DFT results

ZnLu₂O₄ (space group I4/mmm) by MACE-MPA-0 (machine-learned potential) -> V/N 12.0 Å³/atom
Fe2Pt3Ni (space group P2/m) by DFT-PBEsol -> magnetic moment per atom 1.30 Bohr magnetons per atom
Si2Ge2C (space group Cm) by vdW-DF-C09 -> V/N 17.1 Å³/atom
ordered In₀.₅Al₀.₅P (space group P3m1), with the lattice vectors of GaAlP₂ by DFT-PBEsol (remark: without LO-TO splitting) -> ω_max(Γ) 478 1/cm
ScZnAlO₄ (space group R3m) by AM05 (remark: doubtful) -> hole eff. mass (directional harmonic avg.) 1.787 mₑ
Co3C (space group Pnma) by DFT (LDA) (remark: doubtful: it includes the strain energy of another functional's geometry) -> E_f 0.02 eV atom⁻¹; vs experiment: formation enthalpy = 16.511 kJ/mol (298 K)
Fe₂PBr (space group R3̄m), P = 9 GPa by DFT (LDA) -> magnetic moment per atom 0.46 Bohr magnetons per atom
InBN₂ (space group R32), P = 4 GPa by TPSS -> near-Fermi-level density of states (DOS, window half-width ≈ 0.4 eV) 0.122 states/eV per atom
Li₂NbOsSe₆ (space group R3) by DFT (LDA) -> E_f -0.52 eV atom⁻¹
ordered PtNiGe₀.₅Si₁.₅ (space group Pm) by PET-OMat-S (machine-learned potential) (remark: without LO-TO splitting) -> ω_max(Γ) 373 1/cm
α-pentatantalum trisilicide (space group I4/mcm), (110) plane strained biaxially by -2% by DFT-PBE -> near-Fermi-level density of states (DOS, window half-width ≈ 0.4 eV) 0.366 states/eV per atom, strain energy E_s 17.75 meV atom⁻¹, average of the two in-plane principal stresses (tension taken as positive) -9.135 GPa
Ge₃Si₁₁ (space group Imm2), uniaxial [100] strain of +1.5% by DFT-PBEsol -> strain energy E_s 2.125 meV atom⁻¹, stress along the uniaxial loading direction (positive for tension) 2.225 GPa
strontium chromate (space group I4₁/amd) by RPBE -> V/N 16.9 Å³/atom; vs experiment: SrCrO4 (P21/c): volume = 14.26 Å³/atom (diffraction)
Y₂Sc₂AlN₅ (space group C2/m) by SCAN (remark: doubtful: it includes the strain energy of another functional's geometry) -> E_f -1.83 eV atom⁻¹
silicon-II, uniaxial [110] strain of -2.4% by DFT-PBEsol -> min. optical phonon freq. at Γ (imag. as negative) 133.7 1/cm
Ag2InGaS4 (space group I-4), -2.4% uniaxial strain along [001] by DFT-PBE -> calculated minimum direct band gap 0.642 eV
LiHP2O6 (space group R32) by PBE+D3(BJ) -> V/N 6.8 Å³/atom
LaFe2P2 (space group I4/mmm), -1.6% biaxial strain in the (001) plane by DFT-PBE -> near-Fermi-level density of states (DOS, window half-width ≈ 0.2 eV) 0.790 states/eV per atom, average of the two in-plane principal stresses (tension taken as positive) -3.802 GPa
Zn₃SeTe₂ (space group Cmc2₁), (001) plane strained biaxially by +1.5% by Stillinger-Weber (force field) -> strain energy E_s 4.306 meV atom⁻¹, average of the two in-plane principal stresses (tension taken as positive) 1.710 GPa
In₃Al₂As₃Bi₂ (space group R3m) by PBE+D3(BJ) -> V/N 30.3 Å³/atom
FeCo₂Si₆ (space group P3̄m1), uniaxial [0001] strain of -2% by DFT-PBE -> near-Fermi-level density of states (DOS, window half-width ≈ 0.2 eV) 0.518 states/eV per atom
α-CaAlF5 (space group C2/c), +4.5% shear strain between [001] and [010] by PBE+D3(BJ) -> m_e* 0.57 mₑ
W₂MoSi₆ (space group C222), -1.5% strain along [001], no Poisson relaxation by WC (remark: doubtful: it includes the strain energy of another functional's geometry) -> strain energy E_s 4.770 meV atom⁻¹
KEuHfWO₆ (space group F4̄3m), P = 1.5 GPa by DFT-PBEsol -> V/N 12.8 Å³/atom